Calculated properties

orthorhombic tin(II) bromide (SnBr2) (Pnma); rSCAN; calculated smallest valence-to-conduction band gap at the same k-point: 2.747 eV; vs experiment: band gap = 3.4 eV (powder, 300 K, diffuse reflectance)
trigonal BiAs5Se6Te3 (P3m1); r²SCAN+D3(BJ); calculated smallest valence-to-conduction band gap at the same k-point: 0.417 eV
MgHgS2 (Cm), +2% biaxial strain in the (001) plane, other dimensions held; DFT-PBEsol; calculated smallest valence-to-conduction band gap at the same k-point: 0.972 eV
alpha-boron oxide (P3121), uniaxial strain ∥ [0001]: +1.5%; DFT-r2SCAN; calculated smallest valence-to-conduction band gap at the same k-point: 7.575 eV
CsAlAsH (P3m1), +2.4% biaxial strain in the (0001) plane; DFT (LDA); calculated smallest valence-to-conduction band gap at the same k-point: 1.487 eV
monoclinic Cu2SiSe3 (Cc), (010) in-plane biaxial strain of +2.25%; B3LYP; calculated smallest valence-to-conduction band gap at the same k-point: 1.580 eV
Zn2Ti2SnO8 (C2/m); LC-ωPBE; calculated smallest valence-to-conduction band gap at the same k-point: 9.877 eV; Voigt–Reuss–Hill shear modulus: 41.21 GPa; Young's modulus E in the Hill approximation: 113.7 GPa; Poisson's ratio (Voigt–Reuss–Hill average): 0.379; longitudinal acoustic velocity (polycrystalline average): 6.337 km s⁻¹; transverse sound velocity vt of the polycrystalline aggregate: 2.795 km s⁻¹
CrRuP (Pnma), at 7.5 GPa; r²SCANh; calculated smallest valence-to-conduction band gap at the same k-point: 0.651 eV; max. atomic spin moment ms: 3.385 μB; median of the optical transition energies: 2.589 eV